ordered In0.4Al0.6P0.4Sb0.6 [R3m] by PET-MAD-S 1.6 (machine-learned potential) → compression modulus 55 GPa
CaBi2ZrO6 [R3] by MS2 → threshold energy for strong absorption (10 per micrometer) 3.430 eV, reflectivity R(λ = 589 nm) 18.78 %, index of refraction n for 589 nm light 2.529, optical extinction coefficient at a wavelength of 589 nm 0.000, index of refraction n for 193 nm light 1.853, optical extinction coefficient at a wavelength of 193 nm 1.859
ordered Cd0.375Zn0.625S0.75Se0.25 [P3m1] by PET-MAD-S 1.6 (machine-learned potential) → atomic volume 22.4 A^3/atom
FeNi4 intermetallic [I4/m] by HSE12 → theoretical bandgap 0.00 eV
ZnGeO3 [P2_1/m] by optB88-vdW (remark: doubtful) → hole effective mass (harmonic mean over directions) 2.181 m₀
Ir7Cd [Fm-3m] by SevenNet-0 (machine-learned potential) (remark: without LO-TO splitting) → highest Γ-point phonon frequency 176 cm-1
Mn2Pd4InBi intermetallic [R-3m] by PBEsol → magnetization M 1.08 μB/atom
MnCuCo4Sn2 [P4/mmm], +1.5% biaxial strain in the (001) plane, other dimensions held by HISS (remark: doubtful: it relaxed to a cell whose proportions differ from the given one's by over 8%) → magnetization M 1.48 μB/atom
WMo5N3 [P3m1] by r²SCAN+SOC → enthalpy of formation -0.27 eV per atom
cubic perovskite SmNiO3 by PBEsol → density ρ 8.231 g/cm^3, average nearest-neighbor distance 2.019 Å, unit-cell edge length a 3.729 Å, mean bond length between the Ni site and its 6 nearest neighbours 1.865 Å
ordered In0.6Al0.3Ga0.1P [Pm], under biaxial strain of -1.5% in the (100) plane by HSE06 → effective mass of electrons 0.19 m₀
NaZrPO5 [C2/c] by PBEsol → theoretical bandgap 4.05 eV
Ca2MgAu2 intermetallic [Immm] by PET-OMat-S (machine-learned potential) → lowest zone-center optical phonon frequency (negative if imaginary) 50.37 cm-1
GeSiO3 [P2/c] by r2SCAN → hole effective mass (harmonic mean over directions) 4.177 m₀, polycrystalline shear modulus in the Voigt-Reuss-Hill approximation 33.89 GPa, E_Hill 82.08 GPa, Hill-averaged Poisson ratio 0.211, longitudinal wave velocity of the polycrystalline aggregate 5.153 km/s
beta-TeO2, +0.8% uniaxial deformation along [001] by HSE06+D3 → longest O–X distance (X = first-shell neighbor) 2.124 Å
VFeNi2 intermetallic [P4/mmm], under biaxial strain of +1% in the (001) plane by PBEsol+DMFT → largest screened d-shell local moment in the paramagnetic phase 0.717 Bohr magnetons, instantaneous d-shell moment (maximum over sites) 1.921 Bohr magnetons, quasiparticle mass enhancement 1.746
NaBi2S3F [P2_1/m] by HSE06 → threshold energy for strong absorption (10 per micrometer) 2.904 eV, reflectivity R(λ = 589 nm) 28.67 %, index of refraction n for 589 nm light 3.305, optical extinction coefficient at a wavelength of 589 nm 0.000, index of refraction n for 193 nm light 1.279, optical extinction coefficient at a wavelength of 193 nm 2.139
copper chromium sulfide CuCr2S4 [C2/m] by SCAN (remark: not the ground state) → magnetization M 0.38 μB/atom; vs measured: CuCr2S4 (spinel, Fd-3m): saturation moment per atom = 0.654 μB (4 K)
HfZrSi2O8 [P-42m] by WC → atomic volume 10.0 A^3/atom
molybdenum arsenide Mo2As3 [C2/m] by HSE06 → theoretical bandgap 0.00 eV
YReCo4 intermetallic [F-43m] by MACE-MPA-0 (machine-learned potential) → atomic volume 13.8 A^3/atom
niobium tungsten molybdenum selenide NbWMoSe6 [Cm], under 2 GPa pressure by r²SCAN+D3(BJ) → longest Mo–X distance (X = first-shell neighbor) 2.536 Å, change in cell volume -3.874 %
Ba2IrAu intermetallic [R3m] by TM → DOS near E_F (about ±0.2 eV) 0.732 states/eV per atom, average v_F 2.128 10⁵ m/s
coesite (SiO2) [C2/c], -2% biaxial strain in the (100) plane by evGW0@r²SCAN → theoretical E_g^dir 9.693 eV, median optical transition energy E_med 17.44 eV; vs measured: unstrained SiO2 (P42/mnm): optical gap = 8.75 eV (single crystal, 290 K, optical absorption threshold)